Computed values

LDA run on MoP2 in Cmc21, +3% shear strain between [100] and [010] finished: D(E) averaged from about 0.2 eV below to about 0.2 eV above EF = 0.164 states/eV per atom, strain-induced change in total energy = 5.254 meV atom⁻¹, shearing stress = 3.935 GPa
PBE run on Sn₄CdS₃Te₂ in R3m, #160, same cell size and shape as Sn₄GeS₃Te₂ finished: average nearest-neighbor distance ⟨dNN⟩ = 2.914 Å, mean distance d_avg of the 6 nearest atoms from the Cd site = 2.858 Å
optB88-vdW run on SrPbRu₂O₆ in I4̄2m, #121, under biaxial strain of +1% in the (110) plane, other dimensions fixed finished: D(E) averaged from about 0.2 eV below to about 0.2 eV above EF = 0.571 states/eV per atom, DOS spin polarization near EF = -23.70 %, largest atomic spin magnetic moment = 0.987 Bohr magnetons
r2SCAN run on Y₃Si₆N₁₁ in P4bm, #100, P = 3 GPa finished: average electron effective mass = 1.93 m_0
PBEsol run on CdZn3O4 in Pm finished: E_f = -1.35 eV atom⁻¹
vdW-DF-cx run on WS₂ in P6₃/mmc, #194 finished: cell volume per atom = 17.7 Å3/atom [expt.: volume = 17.68 Å³/atom (diffraction)]
PBEsol run on Ga₂AlPAs₂ in C2, #5 finished: E_f = -0.38 eV atom⁻¹
MACE-MPA-0 (machine-learned potential) run on Hg₃S₂Se in Cm, #8 finished: minimum optical phonon frequency ω_min at the Γ point (imaginary modes negative) = 21.04 cm^-1
r2SCAN run on Ca₂ZnP₂ in I4/mmm, #139 (remark: doubtful: it includes the strain energy of another functional's geometry) finished: E_f = -1.01 eV atom⁻¹
r2SCAN run on AlB₃P₄ in Pmm2, #25 (remark: doubtful: it includes the strain energy of another functional's geometry) finished: E_f = 0.01 eV atom⁻¹
LDA run on ordered Sn₀.₅Si₀.₅C in P3m1, #156 finished: average electron effective mass = 0.34 m_0
LDA run on Fe₂Pt₃ in R3̄m, #166, biaxially strained by -1.5% in the (0001) plane finished: out-of-plane strain normal to (0001) = 3.219 %